First-principles data

With r²SCAN, we obtain for NbW2Mo8 in C2/m (+1.2% biaxial strain in the (001) plane) a density of states within about 0.4 eV of the Fermi level of 0.527 states/eV per atom, an energy relative to the unstrained cell of 5.905 meV/atom and a mean in-plane stress, positive in tension of 5.034 GPa.
Calculations on orthorhombic AlB5V4 in Amm2, #38 (P = 4.5 GPa) with r²SCAN yield a longest distance from V to its first shell of neighbours of 2.362 Å and a change in volume of -1.944 %.
With PBEsol, we obtain for Fr9Bi2Sb in Immm an energy of formation of -0.29 eV per atom.
With r²SCAN, we obtain for monoclinic C6H6S6 in P2_1/c, #14 (P = 1.5 GPa) a mean electron mass of 1.40 electron masses.
Calculations on monoclinic Ge3Hf2SiTi6 in C2, #5 with LDA (VWN) yield a computed band gap of 0.00 eV.
With r2SCAN-L, we obtain for rhombohedral BaGeRhSr in R3m, #160 (remark: doubtful: it includes the strain energy of another functional's geometry) an energy of formation of -0.54 eV per atom.
Calculations on ZrSc5Ru8In2 in P2/m with r²SCAN yield a mean distance from the Zr site to its 8 nearest neighbours of 2.757 Å.
With HSE06, we obtain for monoclinic Ag4GeSe2SiTe4 in Cm, #8 a computed smallest direct gap of 0.938 eV.
Calculations on tetragonal Cu2Gd2In in P4/mbm, #127 with HSE12s yield a density of states within about 0.2 eV of the Fermi level of 0.459 states/eV per atom and a largest spin moment on one atom of 7.294 μB. Experimentally, Cu2Gd2In (P4/mbm) has an ordered moment of 7 μB (for Gd, 2 K, saturation magnetisation per Gd).
With BEEF-vdW, we obtain for monoclinic AgAu2Cu2Ga2 in C2/m, #12 a density of states within about 0.2 eV of the Fermi level of 0.270 states/eV per atom.
Calculations on orthorhombic CN3Ti2V2 in Cmmm, #65 (+1.2% [001] uniaxial strain) with TM yield a density of states within about 0.2 eV of the Fermi level of 0.503 states/eV per atom.
Calculations on tetragonal Be2HgTe5Zn2 in I-4m2, #119 with PBEsol yield a density of 6.132 g/cm³, a mean distance to the nearest neighbour of 2.559 Å, a lattice constant a of 4.200 Å, a lattice constant c of 30.31 Å and a mean distance from the Be site to its 4 nearest neighbours of 2.483 Å.
With PBEsol+D3(BJ), we obtain for tetragonal Br4Cl2Cs2S in I4/mmm, #139 (remark: doubtful) a hole mass (harmonic mean over directions) of 1.198 m_e.
With HSE06, we obtain for trirutile-type magnesium tantalate a mean electron mass of 1.48 electron masses.
With PBEsol+D3(BJ), we obtain for cubic AsAu3Se4 in P-43m, #215 a density of states within about 0.2 eV of the Fermi level of 0.572 states/eV per atom.
Calculations on tetragonal Bi2CuKO2Se2 in P-4m2, #115 (in the AgCuBi2O2Se2 lattice) with r²SCAN yield a mean electron mass of 0.23 electron masses.
With revTPSS, we obtain for Ta2Cu3 in I4/mmm a density of states within about 0.2 eV of the Fermi level of 0.817 states/eV per atom.
With r²SCAN, we obtain for monoclinic potassium tetrachloroaurate(III) in C2/c, #15 a density of 3.756 g/cm³, a mean distance to the nearest neighbour of 2.470 Å, a lattice constant a of 12.21 Å, a lattice constant b of 5.696 Å, a lattice constant c of 9.807 Å and a β of the conventional cell of 101.6 °. Experiment gives KAuCl4 (monoclinic, P21/c) a density of 3.75 g/cm³.
Calculations on rhombohedral O6ScTi2V in R3, #146 (R3 ordering, 25% unlike pairs) with PBEsol yield a density of states within about 0.4 eV of the Fermi level of 0.482 states/eV per atom, a spin polarisation near the Fermi level of -5.76 % and a largest spin moment on one atom of 1.881 μB.
Calculations on Th4N2As2SO in C222 with MACE-MPA-0 (machine-learned potential) (remark: without LO-TO splitting) yield a top optical phonon of 503 cm⁻¹.
With rev-vdW-DF2, we obtain for trigonal S2Se2SnW in P3m1, #156 a volume of 21.9 Å³ per atom.
Calculations on tetragonal InNi8 in I4/mmm, #139 (spins antiparallel between neighbouring (001) planes) with PBEsol yield a net moment of 0.00 μB per atom.
With HSE06+D3, we obtain for rhombohedral Cl3Si in R-3, #148 ((0001) in-plane biaxial strain of -1.6%) a strain normal to the (0001) plane of 0.274 %.
Calculations on tetragonal Al8Co in I4/mmm, #139 with BEEF-vdW yield a volume of 15.2 Å³ per atom.
Calculations on orthorhombic AlAu4GaY6 in Fmmm, #69 with HSE06 yield a density of states within about 0.4 eV of the Fermi level of 0.423 states/eV per atom.
With r2SCAN+D3(BJ), we obtain for body-centered cubic argon (P = 4 GPa) a volume of 26.2 Å³ per atom.
With HSE06, we obtain for orthorhombic AuKS2 in Cmcm, #63 (in the RbAuS2 lattice) a computed band gap of 1.94 eV.
Calculations on BaZnGe2O6 in R-3 with rigid-ion Morse (force field) yield a volume of 14.4 Å³ per atom.
Calculations on monoclinic Se6Sn2V in C2/m, #12 with vdW-DF-C09 yield a net moment of 0.13 μB per atom.
With PBEsol, we obtain for In4ZrTe4 in P-1 (+2% uniaxial strain along [001]) a mean transverse strain of -0.451 %.
Calculations on orthorhombic AsPSr2Zn in Cmc2_1, #36 with PBEsol yield a bulk modulus of 50 GPa.
With rVV10, we obtain for monoclinic C4H4O2 in P2_1, #4 (ε_biax = +3% in the (001) plane, all other strains zero) an energy relative to the unstrained cell of 1.309 meV/atom and a mean in-plane stress, positive in tension of 0.636 GPa.